{"formula": "Nb3TeI3Cl4", "sg": "P3m1", "xc": "r2SCAN+rVV10", "calculated direct gap Eg,dir with spin-orbit coupling included [eV]": 0.93}
{"formula": "C8H8BiCl3N4", "sg": "P-1", "xc": "r2SCAN+rVV10", "calculated direct gap Eg,dir with spin-orbit coupling included [eV]": 2.70}
{"formula": "Tl2Sn(BO3)2", "sg": "R-3m", "xc": "r2SCAN+rVV10", "calculated direct gap Eg,dir with spin-orbit coupling included [eV]": 3.61}
{"formula": "MgHgCd2S4", "sg": "I-42m", "xc": "r2SCAN+rVV10", "calculated direct gap Eg,dir with spin-orbit coupling included [eV]": 1.59}
{"formula": "AlVTe2O8", "sg": "P21/c", "lab value": "band gap 2.9 eV (UV-vis diffuse reflectance)", "xc": "r2SCAN+rVV10", "calculated direct gap Eg,dir with spin-orbit coupling included [eV]": 2.95}
{"formula": "TlAlGeS3", "sg": "P21/m", "xc": "r2SCAN", "calculated direct gap Eg,dir with spin-orbit coupling included [eV]": 1.15}
{"formula": "scheelite strontium tungsten oxide", "sg": "I41/a", "xc": "r2SCAN", "calculated direct gap Eg,dir with spin-orbit coupling included [eV]": 4.92}
{"formula": "BiTiAsO5", "sg": "P-1", "xc": "r2SCAN+rVV10", "calculated direct gap Eg,dir with spin-orbit coupling included [eV]": 2.67}
{"formula": "Bi3SeCl7", "sg": "P3m1", "xc": "r2SCAN+rVV10", "calculated direct gap Eg,dir with spin-orbit coupling included [eV]": 2.28}
{"formula": "BaSb2O6", "sg": "P-31m", "xc": "r2SCAN", "calculated direct gap Eg,dir with spin-orbit coupling included [eV]": 3.90}
{"formula": "TlOBr", "sg": "Pmmn", "xc": "r2SCAN+rVV10", "calculated direct gap Eg,dir with spin-orbit coupling included [eV]": 1.05}
{"formula": "K2CdSb(SH)S3", "sg": "P-1", "xc": "r2SCAN+rVV10", "calculated direct gap Eg,dir with spin-orbit coupling included [eV]": 3.05}
{"formula": "RbBi5Te8", "sg": "C2/m", "xc": "r2SCAN+rVV10", "calculated direct gap Eg,dir with spin-orbit coupling included [eV]": 0.56}
{"formula": "SrBi2O6", "sg": "P63/mcm", "xc": "r2SCAN", "calculated direct gap Eg,dir with spin-orbit coupling included [eV]": 1.98}
{"formula": "AgC4NH3I", "sg": "P-1", "xc": "r2SCAN+rVV10", "calculated direct gap Eg,dir with spin-orbit coupling included [eV]": 1.90}
{"formula": "BaSb2B4O12", "sg": "C2/c", "xc": "r2SCAN", "calculated direct gap Eg,dir with spin-orbit coupling included [eV]": 4.54}